Calculated properties

HfN2Zr2 (Immm) by HISS+SOC -> volume 14 Å³ per atom
CaCu2Sn (P4/mmm) by r2SCAN -> ρ0λ within the basal plane 13.33 10⁻¹⁶ Ω m², c-axis resistivity scaling figure of merit (ρ0λ) 5.905 10⁻¹⁶ Ω m²
Ba3GeS3O2 (Cmm2) by WC (remark: doubtful: it includes the strain energy of another functional's geometry) -> E_form -1.9 eV/atom
Ti3TaNb2Mo3Al3 (Cmm2) by BLYP -> electronic density of states near the Fermi level (within about 0.4 eV) 0.624 states/eV per atom
CNZr2 (Pmmn) by r²SCAN+SOC -> E_form -1.6 eV/atom
KN3 (R-3m) by PET-MAD-S 1.6 (machine-learned potential) -> volume 21 Å³ per atom [lab value: KN3 (I4/mcm): volume 16.62 Å³/atom (diffraction)]
CaAu2Se2 (P-3m1) by LDA -> lowest q = 0 optical phonon frequency ν_opt (minus sign if imaginary) -64.03 cm-1
GeHfO4 (Cmmm) by MS2 -> reciprocal of the direction-averaged inverse hole effective mass 1.695 m0
LuO4W (P2/c), under 20 GPa by HSE06 (remark: doubtful: the run may have ended in a false, metastable or unconverged electronic or spin state) -> calculated band gap 0.0 eV
Li2Sr2Te5Th (C2/m) by PBEsol (remark: doubtful) -> εs 17
MgP3 (R-3m) by PBEsol -> electronic density of states near the Fermi level (within about 0.2 eV) 0.352 states/eV per atom
PtRu (P4/mmm) by AM05 -> electronic density of states near the Fermi level (within about 0.4 eV) 1.315 states/eV per atom, ΔH_mix from the Fm-3m end members Pt and Ru 12.42 meV atom⁻¹